Within vdW-DF-cx, InTe in P63/mmc is found to have a theoretical Eg^dir of 0.289 eV. Measurements on InTe (P63/mmc) find a band gap of 2.1 eV (film, 1 layer, scanning tunnelling spectroscopy).